## SrB$_{2}$S$_{4}$ [R$\bar{3}$]
r2SCAN results
net magnetization: 0.00 μB per atom

## CuSe$_{2}$Br [P2$_{1}$/c]
a calculation of effective masses (r2SCAN on HSE06+D3's structure, without spin-orbit coupling) results
smallest principal effective mass of holes: 0.81 mₑ
highest hole effective mass in any crystal direction: 5.22 mₑ
energy separation between the highest and second-highest valence bands at the VBM k-point: 0.12 eV
smallest splitting between the lowest and next conduction bands near the conduction band minimum: 0.00 eV
minimum splitting between the top two valence bands near the VBM: 0.00 eV

## PtRb$_{2}$Cl$_{4}$F$_{2}$ [I4/mmm]
r2SCAN+rVV10 results
calculated E$_{gap}$: 2.09 eV

## Na$_{3}$PO$_{4}$ (trisodium phosphate) [Pnma]
HSE06, on the structure from r2SCAN+rVV10, of the electrons alone, at long wavelengths results
refractive index from the HSE06 hybrid functional: 1.452
birefringence Δn calculated with HSE06: 0.005
experiment: Na3PO4 (P-421c): refractive index 1.508 (at 589 nm, greatest principal value)

## ordered Rb$_{0.5}$K$_{0.5}$Cu$_{2}$Si [P$\bar{6}$m2]
r2SCAN results
ρ: 4.05 g cm⁻³
decomposition energy (negative if stable): 17 meV per atom
atomisation energy per atom: 3.38 eV atom⁻¹
electronic DOS g(E$_{F}$): 0.43 per eV per atom

## Ra2AsBr [R-3m]
r2SCAN+rVV10 results
dn_avg/dP: 29.52 10⁻³ per GPa
largest stress-optical coefficient: 19.07 per TPa
highest AO figure of merit for longitudinal acoustic waves: 78.7 10⁻¹⁵ s³/kg
maximum Brillouin figure of merit n⁷p²/(ρv): 750.4 10⁻⁹ m² s/kg

## KYS$_{2}$ (potassium yttrium sulfide) [R$\bar{3}$m]
r2SCAN+rVV10 results
remark: without LO-TO splitting
ω$_{max}$(Γ): 277 cm-1

## Li3Y2IrI4 [R-3m]
r2SCAN+rVV10, from the Fermi surface results
direction-averaged plasma frequency: 1.16 eV

## ordered Hg$_{0.5}$Zn$_{0.5}$F$_{2}$ [P2/c]
r2SCAN results
Fröhlich α$_{e}$: 3.55
large electron polaron binding energy: 130.1 meV
mode-averaged longitudinal polar-optical phonon energy: 35 meV
clamped-ion dielectric constant ε$_{∞}$ for polaron modeling: 2.89
static dielectric constant ε$_{0}$ in the Fröhlich polaron model: 12.6

## Mg3MoO6 [R-3]
r2SCAN+U results
net magnetization: 0.00 μB per atom

## ordered HfSe$_{0.5}$S$_{2.5}$ [Pm]
HSE06+D3 results
net magnetization: 0.00 μB per atom

## GaPO4 [Cc]
r2SCAN results
atomic volume: 15.1 Å³/atom
experiment: GaPO4 (P3121): volume 12.74 Å³/atom (293 K, diffraction)

## BaNdGaO4 [P212121]
HSE06 results
remark: 4f levels left out
calculated E$_{gap}$: 5.47 eV

## BaCuBr3 [Cc]
r2SCAN+rVV10 results
remark: without LO-TO splitting
ω$_{max}$(Γ): 236 cm-1

## K$_{2}$TlCl$_{3}$ (potassium thallium chloride) [Cmmm]
r2SCAN results
ΔH$_{f}$: -1.84 eV atom⁻¹

## Tl$_{3}$NbTe$_{4}$ (thallium niobium telluride) [I$\bar{4}$3m], gap: HSE06, wavelength: 589, thickness: 500
r2SCAN+rVV10 with independent particles and HSE06's gap, at 589 nm results
refractive index at 589 nm: 4.25
optical birefringence at 589 nm: 0.000

## PbIBr (lead bromide iodide) [R$\bar{3}$m]
r2SCAN+rVV10 results
atomic volume: 38.7 Å³/atom

## KCd$_{4}$As$_{3}$ (potassium cadmium arsenide) [P4/mmm]
HSE06 results
calculated E$_{gap}$: 0.51 eV

## intermetallic LiTlPb$_{2}$ [P4/mmm]
r2SCAN results
atomic volume: 27.2 Å³/atom

## Sr$_{2}$ZnSi$_{2}$O$_{7}$ (strontium zinc silicate) [P$\bar{4}$2$_{1}$m]
DD-RSH-CAM with spin-orbit coupling results
calculated energy by which the lowest direct gap exceeds the band gap with the DD-RSH-CAM functional: 0.42 eV

## K2SnF6 [P-31c]
PBE0 results
calculated E$_{g}$ (direct): 8.65 eV
calculated band gap with SOC: 8.63 eV
ρ: 2.97 g cm⁻³

## Cr$_{2}$NiSe$_{2}$S$_{2}$ [C2/m], element: Ni
PBEsol+U+V results
average Hubbard interaction ⟨U⟩ by the linear-response (LR) method: 7.23 eV
mean extended Hubbard parameter V for metal–ligand pairs (linear response): 0.44 eV
PBEsol+U+V d-orbital weight at the VBM: 7 %

## PbNbSe2 [P63/mmc]
PBEsol results
resistivity ρ at 300 K: 37.1 μΩ·cm

## Ca$_{2}$LiIO$_{6}$ [R$\bar{3}$]
r2SCAN results
calculated E$_{gap}$: 3.86 eV

## Ga$_{5}$Cr$_{3}$O$_{12}$ (gallium chromium oxide) [I2$_{1}$3]
r2SCAN+U results
minimum splitting between the top two valence bands near the VBM: 0.00 eV
smallest principal effective mass of holes: 15.62 mₑ
highest hole effective mass in any crystal direction: 15.62 mₑ
energy separation between the highest and second-highest valence bands at the VBM k-point: 0.09 eV
energy separation between the CBM and the opposite-spin conduction band edge: 0.20 eV
absolute VBM offset between spin channels: 1.45 eV

## Ca$_{2}$BrF$_{2}$ [R$\bar{3}$m]
optB86b-vdW results
ρ: 3.08 g cm⁻³
decomposition energy (negative if stable): 102 meV per atom

## Cd$_{2}$Sr$_{2}$SbAs$_{2}$ [C2/m]
r2SCAN+rVV10 results
ρ: 5.76 g cm⁻³
atomisation energy per atom: 3.10 eV atom⁻¹

## TiSnTe (titanium tin telluride) [P4/nmm]
anisotropic Eliashberg theory in PBEsol results
T$_{c}$ obtained by solving the anisotropic Eliashberg equations: 0.0 K

## Ge$_{2}$Te$_{3}$I$_{4}$ [C2/m]
r2SCAN+D4 results
ρ: 5.18 g cm⁻³
decomposition energy (negative if stable): 70 meV per atom

## CaSn(BO3)2 [R-3]
r2SCAN, of the electrons alone results
birefringence magnitude: 0.120
real part of the refractive index: 1.760
experiment: size of the birefringence 0.118 (nordenskioldine), refractive index 1.778 (at 589 nm, in the basal plane, mineral optical data)

## Zn$_{2}$YSbO$_{6}$ [R3]
HSE06 results
atomic volume: 11.8 Å³/atom

## Sr$_{2}$SiSeS$_{3}$ [P2$_{1}$]
DD-r2SCANH with spin-orbit coupling results
bandgap difference (lowest direct − fundamental, DD-r2SCANH): 0.04 eV